Simulation summary

Te substituting for S in Li2PbSnS2Se2 in C2 (1 in 8) was studied in HSE12, where its theoretical widest band gap in the vicinity of the Fermi level equals 2.579 eV and its theoretical energy of the lowest unoccupied state relative to the highest occupied state equals 2.579 eV. Within GGA-PBEsol, gallium-site cadmium (CdGa) in Cr3GaN in R-3m (1 in 7) is found to have a substitution energy E_sub of 1.36 eV. As substituting for Se (next to 1 Hf and 2 Ti) in a sheet of Hf2Ti2VSe10 (5% As) was studied in r²SCAN, where its electronic DOS in a window of about ±0.4 eV centered on the Fermi energy equals 0.259 states/eV per atom. Zinc-site cadmium (CdZn) in SrPt2ZnIn in I-4m2 (1 in 5) was studied in GGA-PBEsol, where its electronic DOS in a window of about ±0.4 eV centered on the Fermi energy equals 0.431 states/eV per atom. Within HISS, the (010) NbW2Mo3 surface in Cmmm (9.5 Å film) is found to have an electronic DOS in a window of about ±0.2 eV centered on the Fermi energy of 1.002 states/eV per atom. Se substituting for Te in Co2AuTe4 in I41/amd (1 in 16) was studied in PET-MAD-S 1.6 (machine-learned potential), where its substitution energy E_sub equals -0.10 eV. Au substituting for Cu in LaYCu2 in Fm-3m (1 in 16) was studied in TM, where its electronic DOS in a window of about ±0.4 eV centered on the Fermi energy equals 0.916 states/eV per atom. In experiments on undoped AgAlO2 (Pna21), the band gap is 2.95 eV (powder). Within HSE12, silver-site sodium (NaAg) in silver aluminate in Pna21 (1 in 8) is found to have a theoretical widest band gap in the vicinity of the Fermi level of 3.040 eV and a theoretical energy of the lowest unoccupied state relative to the highest occupied state of 3.040 eV.